Calculated properties

r2SCAN meta-GGA predicts that Hf3P4 (I-43d) has a V/N of 17.0 A^3/atom.

DFT (PBEsol) predicts that FePtNi6 (P4/mmm) (ε_biax = +0.5% in the (110) plane) has a lattice strain perpendicular to the (110) planes of -0.349 %.

MACE-MPA-0 (machine-learned potential) gives MgSi2O4 (Imma) (remark: without LO-TO splitting) a highest phonon wavenumber at q = 0 (without LO–TO splitting) of 755 1/cm.

SevenNet-0 (machine-learned potential) predicts that Mg2Ni2Sn (P4/mbm) has a wavenumber of the lowest-lying optical phonon at the Brillouin zone centre (negative if imaginary) of 35.34 1/cm.

GFN1-xTB (tight binding) predicts that SnSi3Ge4 (Amm2) (ε_biax = -1.2% in the (010) plane) has a strain energy Es of 2.717 meV/atom and an average in-plane stress (tensile positive) of -1.502 GPa.

PBE+D3(BJ) predicts that hcp Mg (P63/mmc) has a V/N of 21.7 A^3/atom. As measured, it has a volume of 23.79 Å³/atom (diffraction).

DFT (PBEsol) predicts that Ag2PbAsI (P3m1) (ε_biax = -1.5% in the (0001) plane) (remark: without LO-TO splitting) has a highest phonon wavenumber at q = 0 (without LO–TO splitting) of 193 1/cm.

PBE0@PBE gives GaAlSb2 (P3m1) a theoretical E_gap of 1.58 eV.

DFT (PBE) predicts that CdF2 (P3121) has an orientationally averaged electronic relative permittivity εr,∞ of 3.043, a static refractive index n(0) averaged over directions of 1.744 and a Δn (ne − no) of 0.003. In the lab, CdF2 (Fm-3m) shows a refractive index of 1.53 (at 5500 nm). In the lab, CdF2 (fluorite, Fm-3m) shows an electronic permittivity of 2.4.

DFT (PBEsol) gives MgCdZnSe3 (P3m1) a V/N of 25.5 A^3/atom.

PBE0 predicts that cubic SrTiO3 (ε_biax = -0.8% in the (001) plane) has a theoretical E_gap of 4.08 eV. In experiments on unstrained SrTiO3 (Pm-3m), the band gap is 3.1 eV (powder, diffuse reflectance).

DFT-LDA gives SnGeSe4 (P2/m) (uniaxially strained by -1% along [001]) a V/N of 23.0 A^3/atom.

PBE+D3(BJ) gives high quartz (SiO2) (+2% (11-20) biaxial strain, out-of-plane dimension fixed) (remark: doubtful) a hole eff. mass (directional harmonic avg.) of 2.647 m0.

DFT (PBE) gives α-BiFeO3 (ε_biax = +3% in the (0001) plane) a V/N of 13.3 A^3/atom. In the lab, unstrained BiFeO3 (R3c) shows a volume of 12.47 Å³/atom (295 K, diffraction).

rev-vdW-DF2 gives SnGe (P63/mmc) (remark: doubtful: it relaxed to a cell whose proportions differ from the given one's by over 8%) a K0 of 49 GPa.

DFT-LDA gives MoSSe (P-6m2) (+3.6% [1-100]/[11-20] shear strain) a strain energy Es of 6.198 meV/atom and a τ of 2.982 GPa.